compound & space group & case & functional & remark & result & experiment \\
\hline
Na4PtO4 & I4/m & - & DFT-r2SCAN & - & density of states within about 0.2 eV of the Fermi energy 1.042 states/eV per atom & - \\
monoclinic Ti3Mo5 & C2/m, No. 12 & - & DFT-PBEsol & - & density of states within about 0.2 eV of the Fermi energy 0.972 states/eV per atom & - \\
monoclinic GeSi2N4 & P21/m, No. 11 & +0.8% strain applied along the [001] axis & DFT-PBE & - & unit-cell parameter a 7.784 Å; b-axis length 2.980 Å; length of lattice vector c 7.882 Å; ρ 3.875 g/cm3; mean nearest-neighbour distance 1.759 Å; distance from silicon to the closest atom in its first coordination shell 1.741 Å & - \\
hexagonal tungsten phosphide (WP) & P63mc, No. 186 & - & DFT (LDA) & - & calculated bandgap energy 0.00 eV & WP (Pnma): band gap 0 eV (a metal, no gap) \\
Sn2HfTiO6 & I4mm & on the lattice of Ge2HfTiO6 & DFT-PBEsol & - & calculated minimum vertical band gap 2.100 eV & - \\
tetragonal ordered Hf0.75Ti0.25O2 & P-4m2, No. 115 & - & DFT-PBE & - & ρ 8.979 g/cm3; mean nearest-neighbour distance 2.024 Å; unit-cell parameter a 3.548 Å; length of lattice vector c 10.45 Å; average Ti-site bond length (4 nearest neighbors) 1.988 Å & - \\
rhombohedral Mo6NiS8 & R-3, No. 148 & at p = 8 GPa & DFT (LDA) & - & net magnetic moment μ 0.00 Bohr magnetons per atom & - \\
hexagonal ScIn2GaO6 & P-6m2, No. 187 & at p = 8 GPa & HSEsol & - & calculated bandgap energy 3.47 eV & - \\
rhombohedral ZrHfCN & R3m, No. 160 & - & DFT-r2SCAN & - & calculated bandgap energy 0.00 eV & - \\
tetragonal Ba3HfTi2O9 & P4/mmm, No. 123 & - & SevenNet-l3i5 (machine-learned potential) & - & lowest q = 0 optical phonon frequency ν_opt (minus sign if imaginary) -281.6 cm⁻¹ & - \\
CuCo2Ni & P-6m2 & - & DFT-PBEsol & - & ρ 9.372 g/cm3; mean nearest-neighbour distance 2.438 Å; unit-cell parameter a 2.459 Å; length of lattice vector c 8.127 Å; average Cu-site bond length (12 nearest neighbors) 2.492 Å & - \\
rhombohedral CdInAlO4 & R3m, No. 160 & -1% strain applied along the [0001] axis & DFT-PBEsol & without LO-TO splitting & highest optical phonon frequency at Γ 684 cm⁻¹ & - \\